[DFT (PBEsol)] ordered Ta1.5Nb1.5Ge in R32, No. 155, uniaxial strain ε = -0.75% along [0001]: N(E) within ~0.2 eV of E_F = 1.209 states/eV per atom, energy difference ΔE with respect to the unstrained lattice = 0.496 meV/atom, tension-positive uniaxial stress = -1.209 GPa
[HSE06 hybrid DFT] Cs2VPbCl6 in Fm-3m, No. 225: total magnetic moment per atom = 0.3 μB per atom
[PET-MAD-S 1.6 (machine-learned potential)] Zn5S3Se2 in R3m, -1% uniaxial strain along [1-100]: energy difference ΔE with respect to the unstrained lattice = 0.582 meV/atom, tension-positive uniaxial stress = -0.886 GPa
[r2SCAN meta-GGA] MgS in Fm-3m, No. 225, constrained to the MgSe lattice: bulk modulus B_0 = 41 GPa; vs expt.: unstrained MgS (Fm-3m): bulk modulus = 78.9 GPa
[DFT (PBE)] ScCu2GaO4 in P-3m1, No. 164, biaxially strained by +1.5% in the (0001) plane: lattice strain perpendicular to the (0001) planes = -0.712 %
[mBJ] HgPbSe2 in P3m1, No. 156: average electron effective mass = 0.22 m0
[DFT-LDA] SnO2 in P3121, No. 152 (remark: doubtful: the cell may not be fully relaxed): orientationally averaged effective hole mass (harmonic average) = 0.850 m0
[r2SCAN meta-GGA] rock-salt BaSe in Fm-3m, No. 225, at 1 gigapascals: volume = 36 Å3/atom; vs expt.: BaSe (Fm-3m) at ambient pressure: volume = 35.94 Å³/atom (diffraction)
[revPBE] LiBiO3 in R-3c, No. 167, constrained to the LiNbO3 lattice: calculated electronic band gap = 0.7 eV; vs expt.: unstrained LiBiO3 (Pccn): optical gap = 1.8 eV (diffuse reflectance)
[TPSS] Ti2NbVSi4 in Pmm2 (remark: doubtful: it includes the strain energy of another functional's geometry): formation energy from the elements = -0.5 eV/atom
[PBE0@PBE] Pb2BiTaO6 in R-3: calculated electronic band gap = 3.6 eV
[AM05] WFe2Al in Fm-3m, No. 225, constrained to the NbFe2Al lattice: N(E) within ~0.2 eV of E_F = 0.860 states/eV per atom, Fermi-surface average of v_F = 1.783 10⁵ m/s, spin polarization near the Fermi level = 86.64 %, maximum site-projected spin moment = 0.530 Bohr magnetons
[DFT (PBEsol)] TaReSe4 in P-6m2, No. 187: total magnetic moment per atom = 0.0 μB per atom
[BLYP+D3(BJ)] wurtzite CdO in P63mc (remark: without LO-TO splitting): maximum zone-center phonon frequency (no LO-TO splitting) = 448 1/cm; vs expt.: CdO (rocksalt, Fm-3m): highest zone-centre phonon = 262 cm⁻¹ (infrared measurements)
[DFT (PBEsol)] ordered Ge0.5Si0.5O2 in Cmmm, No. 65, biaxially strained by +1% in the (001) plane: volume = 9 Å3/atom
[DFT (PBEsol)] In2AlN2Sb in Imm2, No. 44 (remark: without LO-TO splitting): maximum zone-center phonon frequency (no LO-TO splitting) = 671 1/cm
[DFT-LDA] W3ReSe8 in P-6m2, No. 187 (remark: doubtful: it includes the strain energy of another functional's geometry): formation energy from the elements = -0.5 eV/atom
[HSE06@PBE] SnMgSTe in R3m, -1.5% biaxial strain in the (0001) plane: calculated minimum direct band gap = 1.391 eV
[PW91] PtTl4 in Im-3m, No. 229, at 2 gigapascals: calculated electronic band gap = 0.0 eV
[GW (G₀W₀@PBE)] MgZn2O3 in P3m1, No. 156: calculated minimum direct band gap = 2.603 eV; vs expt.: MgZn2O3 (alloy, P63mc): band gap = 3.99 eV (film, optical transmission)
[r2SCAN+rVV10] YScInN3 in P3m1: G_H = 113.2 GPa, modulus of elasticity (Hill average) = 283.4 GPa, elastic tensor component C11 = 367.0 GPa, elastic tensor component C12 = 113.6 GPa, elastic tensor component C13 = 97.22 GPa
[DFT (PBE)] LuFe6Ge3Si3 in P-6m2, spins ferromagnetic: N(E) within ~0.4 eV of E_F = 0.804 states/eV per atom, spin polarization near the Fermi level = -44.01 %, maximum site-projected spin moment = 1.252 Bohr magnetons
[DFT (PBE)] CdSiO3 in R32, No. 155: volume = 11 Å3/atom; vs expt.: CdSiO3 (P21/c): volume = 12.62 Å³/atom (293 K, diffraction)
[PET-OMat-S (machine-learned potential)] Pd6AlBBi in P-6, No. 174, uniaxial strain ε = -2.4% along [0001]: energy difference ΔE with respect to the unstrained lattice = 2.053 meV/atom, tension-positive uniaxial stress = -1.855 GPa
[DFT (PBEsol)] Ga3N2P in P63mc, No. 186, at 1.5 gigapascals: ΔV/V = -1.110 %
[PBE+D3(BJ)] alpha-GaPO4: average electron effective mass = 0.52 m0
[r2SCAN meta-GGA] Mo3SSe5 in P3m1 (remark: doubtful: it includes the strain energy of another functional's geometry): formation energy from the elements = -0.5 eV/atom
[r2SCAN+rVV10] VNiP2S6 in C2, No. 5 (remark: doubtful: it includes the strain energy of another functional's geometry): formation energy from the elements = -0.6 eV/atom
[DFT (PBEsol)] FeCoPdAu in Pmmm, No. 47, under +3% shear between [001] and [100]: total magnetic moment per atom = 1.3 μB per atom
[revTPSS] cubic PbZrO3 in Pm-3m, started as Pmmm: formation energy from the elements = -2.5 eV/atom
[GFN1-xTB (tight binding)] SnSi5C6 in P3m1, -1.2% biaxial strain in the (0001) plane: volume = 11 Å3/atom
[GFN1-xTB (tight binding)] Ag5FCl4 in I4/mmm, No. 139: calculated minimum direct band gap = 1.912 eV